First-principles data

Mg3N2 (R-3c) by DFT (LDA) → orientationally averaged electronic relative permittivity εr,∞ 6.025, polarization-averaged long-wavelength refractive index 2.454; vs measured: Mg3N2 (Ia-3): refractive index = 2.3 (film, at 886 nm, spectroscopic ellipsometry)
ordered Ga0.5Al0.5N (P4/mmm), under uniaxial strain of +3% in the [100] direction, other dimensions fixed by hybrid DFT (HSE06) → theoretical smallest valence-to-conduction band gap at the same k-point 3.028 eV
Fr2Au6Se3S (Cm) by optPBE-vdW → atomic volume 33 Å³/atom
Co5Ni (P4/mmm) by DFT (PBEsol) → elastic constant C13 189.4 GPa, elastic constant C33 340.3 GPa, elastic constant C44 168.5 GPa, maximum local spin moment 1.687 μB, VRH Poisson's ratio 0.286, longitudinal sound velocity vl (polycrystalline) 6.532 km s⁻¹
ordered GeS0.5Te0.5 (Cm), +1% biaxial strain parallel to (001) by DFT (r2SCAN) (remark: doubtful: it relaxed to a cell whose proportions differ from the given one's by over 8%) → atomic volume 25 Å³/atom
Rb2TaNbO6 (Imm2) by DFT (r2SCAN) → lowest zone-centre optic mode frequency (negative when imaginary) 65.64 cm-1, orientationally averaged electronic relative permittivity εr,∞ 4.737, polarization-averaged long-wavelength refractive index 2.176
Sr2Ca4Te5Se (C2/m) by DFT (r2SCAN) → orientationally averaged electronic relative permittivity εr,∞ 5.605, polarization-averaged long-wavelength refractive index 2.368
CuSc2O (R3m), +1.5% biaxial strain in the (0001) plane by DFT (r2SCAN) → N(E) within ~0.2 eV of EF 0.654 states/eV per atom, Fermi-surface average of vF 2.355 10⁵ m/s, strain energy 4.157 meV/atom, mean in-plane stress σ∥ (positive = tensile) 2.924 GPa
YInSc2Te2 (P4mm) by HISS+SOC → theoretical electronic band gap 0.0 eV
Cu4ZnAl (C2/m), -1.5% biaxial strain parallel to (100) by hybrid DFT (HSE06) → N(E) within ~0.2 eV of EF 0.221 states/eV per atom, strain energy 4.109 meV/atom, mean in-plane stress σ∥ (positive = tensile) -3.257 GPa
Pb2CdI6 (P-31m) by HSE06+D3 → atomic volume 42 Å³/atom
hexagonal chromium disilicide, -0.5% biaxial strain parallel to (0001) by hybrid DFT (HSE06) → theoretical smallest valence-to-conduction band gap at the same k-point 1.661 eV; vs measured: unstrained CrSi2 (P6222): smallest direct gap = 0.67 eV (optical absorption)